Simulation summary

HfSnO4 (space group I41/amd); HSE03; theoretical band-gap energy 3.8 eV
rock-salt lead monotelluride, (001) surface plane, 19.3-Å-thick slab; DFT (r2SCAN); theoretical band-gap energy 1.2 eV [experiment: bulk PbTe (rock salt, Fm-3m): band gap = 0.19 eV (4 K, earlier experiment)]
lanthanum orthotantalate (space group P2/c, monoclinic), (010) surface plane, 5.7-Å-thick slab; r2SCAN+D3(BJ)-ATM; theoretical band-gap energy 4.9 eV
aluminum(III) oxide (space group Pnnm, orthorhombic), (010) surface plane, 19.4-Å-thick slab; HSE06@PBE; theoretical band-gap energy 5.0 eV [experiment: bulk Al2O3 (hR10, R-3c): band gap = 8.7 eV (ceramic, >99% purity)]
In2GaAl3Sb5As (space group Cm); optB88-vdW (remark: doubtful: the gap is so narrow that the bands may be crossed or inverted); theoretical band-gap energy 0.1 eV
NaCl-type strontium monotelluride, (110) surface plane, 7.1-Å-thick slab; RPBE; theoretical band-gap energy 1.1 eV [experiment: bulk SrTe (Fm-3m): smallest direct gap = 3.6 eV (optical spectroscopy)]
Bi1 Sb2 Sc1 Se2 Te4, 2D slab; hybrid DFT (HSE06); theoretical band-gap energy 1.3 eV
Cr1 Pt1 Te2 (space group P3̄m1, trigonal), (112̄0) surface plane, 4.2-Å-thick slab; DFT (LDA); theoretical band-gap energy 0.0 eV